LDA predicts that Pt substituting for Zn in kesterite Cu2ZnGeS4 (I-4) (1 in 5) (remark: doubtful) has a net magnetic moment of the simulation cell (spin only) of 0.368 μB and a maximum site-projected spin moment of 0.108 μB.

r2SCANh gives a substitutional cobalt dopant (site 1 of 2) in hexagonal graphite (C) (x_Co = 2.08%) (remark: doubtful) a net magnetic moment of the simulation cell (spin only) of 0.500 μB and a maximum site-projected spin moment of 0.090 μB.

HSE06 gives the (1 1 0) surface plane of TiGeO4 (#12) (3.5 Å thick) an ionisation energy of 8.94 eV.

r2SCAN+rVV10 predicts that the (1 1 0) surface plane of fluorite-type BaF2 (4.3 Å thick) has a calculated electronic band gap of 6.59 eV. Experimentally, bulk BaF2 (Fm-3m) has a band gap of 10.6 eV (probably a direct gap, at 298 K, by two-photon absorption).